Computed values

MACE-MPA-0 (machine-learned potential) predicts that GeWO5 (I4mm, no. 107) has a mean atomic volume of 16.7 Å3/atom. PBE+D3 predicts that In3GaPSb2As (Pmm2) has a mean atomic volume of 30.3 Å3/atom. DFT (LDA) gives WNbGe2 (Pmmm, no. 47) (pressure: 3 GPa) a mean atomic volume of 15.4 Å3/atom. SevenNet-l3i5 (machine-learned potential) gives La2CoO4 (I4/mmm) (-1.2% biaxial strain in the (001) plane) a mean atomic volume of 13.7 Å3/atom. Experimentally, unstrained La2CoO4 (Cmce) has a volume of 13.50 Å³/atom (diffraction). DFT-PBEsol gives B2 AlCo (Pm-3m, no. 221) (pressure: 6 GPa) a mean atomic volume of 10.9 Å3/atom. PET-MAD-S 1.6 (machine-learned potential) predicts that ordered Ga0.8Al0.2Sb (I-4m2, no. 119) has a mean atomic volume of 29.0 Å3/atom. DFT (r2SCAN) predicts that ordered GaP0.5As0.5 (P3m1, no. 156) has a mean atomic volume of 21.5 Å3/atom. PET-OMat-S (machine-learned potential) gives Rh2Th (P63/mmc, no. 194) (pressure: 3 GPa) a mean atomic volume of 18.9 Å3/atom. Experimentally, Rh2Th (P63/mmc) at ambient pressure has a volume of 18.09 Å³/atom (diffraction). GFN1-xTB (tight binding) predicts that wurtzite GaN (P63mc) (+1.5% biaxial strain in the (0001) plane) has a mean atomic volume of 13.3 Å3/atom. When unstrained GaN (P63mc) is measured, the volume is 11.52 Å³/atom (diffraction). PET-MAD-S 1.6 (machine-learned potential) gives ordered Sn0.25Si0.25Ge0.5 (P3m1, no. 156) a mean atomic volume of 25.1 Å3/atom. EDIP (force field) gives 57R-SiC a mean atomic volume of 10.4 Å3/atom. As measured, SiC (P3m1) has a volume of 10.35 Å³/atom (diffraction). MACE-MPA-0 (machine-learned potential) predicts that RuSrO3 (Imma, no. 74) has a mean atomic volume of 12.6 Å3/atom. Experimentally, RuSrO3 (Pnma) has a volume of 12.08 Å³/atom (diffraction). revTPSS gives AlNb4C3 MAX phase (pressure: 8 GPa) a mean atomic volume of 12.4 Å3/atom. MACE-MPA-0 (machine-learned potential) predicts that MgZn4O5 (Cm) (-3.6% biaxial strain in the (100) plane) has a mean atomic volume of 11.9 Å3/atom. DFT-PBE predicts that Zr3Co3C5 (P63/mmc) has a mean atomic volume of 11.2 Å3/atom. SCAN gives ordered Si0.5Ge0.5 (P63mc, no. 186) (-3% (11-20) biaxial strain) a mean atomic volume of 20.4 Å3/atom. MACE-MPA-0+D3(BJ) (machine-learned potential) predicts that ordered W0.75Mo0.25S2 (Pmm2, no. 25) has a mean atomic volume of 18.0 Å3/atom. MACE-MPA-0 (machine-learned potential) gives NiPt3Fe2 (P2/m, no. 10) a mean atomic volume of 13.9 Å3/atom. DFT-PBE gives InTiN2 (C2/m, no. 12) (+1% strain applied along the [010] axis) a mean atomic volume of 11.6 Å3/atom. DFT-PBEsol gives NiCoFe2 (Pmmm, no. 47) a mean atomic volume of 10.8 Å3/atom. EAM (force field) gives TaW2 (Fmmm) (+0.75% biaxial strain in the (001) plane) a mean atomic volume of 16.6 Å3/atom. optB88-vdW predicts that PtS2 (P-3m1, no. 164) (+1% strain applied along the [1-100] axis) has a mean atomic volume of 18.8 Å3/atom. As measured, unstrained PtS2 (P-3m1) has a volume of 18.26 Å³/atom (diffraction). DFT (LDA) gives In (I-43d, no. 220) (-3% (001) biaxial strain) a mean atomic volume of 24.7 Å3/atom. Experiment gives unstrained In (I4/mmm) a volume of 26.14 Å³/atom (diffraction). DFT-PBE predicts that GeSi6C7 (I-4m2) (-2% biaxial strain in the (100) plane) has a mean atomic volume of 10.4 Å3/atom. PBE+D3(BJ) gives ε-InSe (+1% (0001) biaxial strain) a mean atomic volume of 29.4 Å3/atom. DFT-PBE gives Sn11Co6PrEr4 (Cmmm, no. 65) a mean atomic volume of 20.9 Å3/atom. rSCAN predicts that wurtzite InN (P63mc, no. 186) has a mean atomic volume of 15.5 Å3/atom. When it is measured, the volume is 15.39 Å³/atom (diffraction). DFT-PBEsol gives TiCrN2 (R-3m) (at 6 GPa) a mean atomic volume of 8.7 Å3/atom. DFT-PBEsol predicts that ordered Ba0.5Sr0.5TiO3 (Cm, no. 8) has a mean atomic volume of 12.3 Å3/atom. SevenNet-l3i5 (machine-learned potential) predicts that YbNiSb (F-43m) has a mean atomic volume of 21.6 Å3/atom. Measurements on YbNiSb (F-43m) find a volume of 20.23 Å³/atom (diffraction). DFT-PBEsol predicts that SiS2 (P42/mnm) has a mean atomic volume of 17.2 Å3/atom. Measurements on SiS2 (I-42d) find a volume of 21.34 Å³/atom (diffraction). DFT-PBE predicts that Ni2FeMnP2 (Pmn21, no. 31) (-2% strain applied along the [100] axis) has a mean atomic volume of 11.1 Å3/atom.